Computed values

MoAs (P6₃/mmc, no. 194), keeping the MoP lattice by DFT (LDA) → DOS near E_F (about ±0.2 eV) 0.423 states/eV per atom
ThRu₂Ge₂ (I4/mmm, no. 139), uniaxial strain ε = +0.8% along [110] by r²SCAN+rVV10 → calculated band gap 0.0 eV
layered perovskite Sr2RuO4 (I4/mmm), +3% biaxial strain in the (100) plane by PET-OMat-S (machine-learned potential) → strain energy 16.60 meV/atom, average in-plane stress (tensile positive) 5.968 GPa
Mg2CdZnO4 (P3m1) by PET-MAD-S 1.6 (machine-learned potential) → V/N 13 Å3/atom
cristobalite-type BPO₄, biaxial ε_∥ = -1.6%, (001) plane by DFT-PBEsol → minimum optical phonon frequency ω_min at the Γ point (imaginary modes negative) 231.7 cm⁻¹, direction-averaged optical dielectric constant 2.666, long-wavelength index of refraction (isotropic average) 1.633, double refraction (n_e − n_o) 0.015; vs expt.: unstrained BPO4 (I-4): size of the birefringence 0.0052 (at 1014 nm); unstrained BPO4 (high-cristobalite type, I-4): refractive index 1.597 (at 589 nm, mean index); unstrained BPO4 (tetragonal I-4): electronic permittivity 2.7 (single crystal, in the basal plane, 300 K, FTIR reflectivity)
Zr2NbN3 (P-3m1), +2% biaxial strain in the (0001) plane, other dimensions held by DFT (LDA) → DOS near E_F (about ±0.2 eV) 0.384 states/eV per atom
ScInGaN3 (P3m1) by GW (G₀W₀@PBEsol) → calculated band gap 2.5 eV
NaTl₂Bi (Fm3̄m, no. 225) by PW91 (remark: doubtful: differences from other cells or methods may come from unequal k-meshes, smearings or other settings; without LO-TO splitting) → highest Γ-point phonon frequency 102 cm⁻¹
WRu (P-6m2) by MACE-MPA-0 (machine-learned potential) → V/N 15 Å3/atom
La2MnZn4Pb (Cmcm) by DFT-PBE → highest spin magnetic moment among all atomic sites 3.730 μ_B
PtNi₃Al₄ (Pm, no. 6) by DFT-PBEsol → mass density 7.867 g/cm^3, mean nearest-neighbor separation 2.428 Å, length of lattice vector a 5.061 Å, lattice parameter b 3.907 Å, unit-cell edge length c 5.359 Å, angle β between the conventional lattice vectors a and c 107.4 °
Ti₃B₂Si (P6₃/mmc, no. 194) by CHGNet 0.3.0 (machine-learned potential) → V/N 13 Å3/atom
2H-CuAlO2 (P63/mmc) by DFT-PBEsol (remark: without LO-TO splitting) → highest Γ-point phonon frequency 834 cm⁻¹; vs expt.: CuAlO2 (rhombohedral delafossite, R-3m): highest zone-centre phonon 767.2 cm⁻¹ (Raman spectroscopy)
Cu₆GaSn (Pmm2, no. 25), biaxial ε_∥ = -0.8%, (001) plane by DFT-PBEsol → V/N 13 Å3/atom
WZ AlAs, keeping the GaAs lattice by DFT-r2SCAN → arithmetic mean of the Voigt and Reuss shear moduli 43.85 GPa, Hill Young's modulus E_H 110.7 GPa, elastic constant C11 142.6 GPa, elastic constant C12 53.00 GPa, elastic constant C13 36.30 GPa; vs expt.: unstrained AlAs (F-43m): shear modulus 42.4 GPa, Young's modulus 116 GPa
Ta₂NbWC₄ (R3m, no. 160) by DFT-PBEsol → DOS near E_F (about ±0.2 eV) 0.348 states/eV per atom